Calculated properties

ZrGa2 in #191 by rMS-RPBEl -> average volume per atom 17.7 A^3/atom; vs experimental value: ZrGa2 (Cmmm): volume = 17.69 Å³/atom (diffraction)
RuRhAl2 in #225 by optB88-vdW -> average volume per atom 13.6 A^3/atom